- 87R-SiC in R3m, +1.2% equibiaxial strain in (11-20): Tersoff (force field) cell volume per atom 10.3 Å³/atom; vs measured: unstrained SiC (R3m): volume 10.34 Å³/atom (diffraction)
- Ca₂CoPt₃ in C2/m: GGA-PBEsol heat of formation -0.71 eV/atom